With rev-vdW-DF2, we obtain for tetragonal ZnFeSe2 (P-4m2) (+2% uniaxial strain along [001]) an average Poisson strain of -0.365 %.

Calculations on monoclinic Sr3CdFe2O6 (C2/m) (-0.8% biaxial strain in the (100) plane) with PW91 yield a mean atomic volume of 14 Å^3/atom.

Calculations on rhombohedral SnTiN2 (R-3m) (at 15 GPa) with DFT-PBEsol yield a volumetric change of -7.342 %.

Calculations on copper with DFT-PBEsol yield a mean atomic volume of 11 Å^3/atom. In experiments on Cu (Fm-3m), the volume is 11.79 Å³/atom (293 K, diffraction).

With HSE06@PBE, we obtain for HfO2 (Pca21) (+2.4% biaxial strain in the (010) plane) a calculated energy gap of 6.3 eV. Experiment gives unstrained HfO2 (amorphous) a band gap of 5.7 eV (electron energy loss spectroscopy).

With HSE06@PBE, we obtain for a sheet of HfS2 an electron affinity (EA) of 4.7 eV.

With DFT-PBEsol, we obtain for trigonal ordered Zn0.5Cd0.5Se0.5Te0.5 (P3m1) (+1% biaxial strain in the (11-20) plane) an ε_zz (z normal to the (11-20) plane) of -0.936 %.

Calculations on Cu3Au-type Pt3In (+0.8% biaxial strain in the (111) plane) with DFT-PBEsol yield a length of lattice vector a of 4.004 Å, a mass density of 18.11 g/cm³, a mean NN distance of 2.817 Å, a shortest center-to-vertex distance in the In coordination polyhedron of 2.817 Å, a maximum first-shell In–neighbour separation r_max of 2.846 Å and an ε_zz (z normal to the (111) plane) of -0.746 %. In experiments on unstrained Pt3In (Pm-3m), a = 3.988 Å (diffraction). In experiments on unstrained Pt3In (yixunite, Pm-3m), the density is 18.33 g/cm³ (given as specific gravity).

Calculations on orthorhombic ordered Sn0.5Si0.5O2 (Cmmm) (+1% uniaxial strain along [100], other dimensions held) with MACE-MPA-0 (machine-learned potential) yield a ΔE vs. the undeformed cell of 1.584 meV/atom and an axial stress under uniaxial loading (tensile positive) of 4.906 GPa.

With DFT-r2SCAN, we obtain for monoclinic Mn2CoNi (P2/m) (+2.4% biaxial strain in the (001) plane) a calculated energy gap of 0.0 eV.

With rev-vdW-DF2, we obtain for tetragonal MgPbO2 (P4mm) a mass density of 6.249 g/cm³, a mean NN distance of 2.104 Å, a length of lattice vector a of 3.993 Å and an average Mg-site bond length (4 nearest neighbors) of 2.024 Å.

With DFT-PBEsol, we obtain for HfWO5 (Pm) (-1.5% biaxial strain in the (100) plane) a maximum first-shell W–neighbour separation r_max of 2.106 Å and an ε_zz (z normal to the (100) plane) of 0.851 %.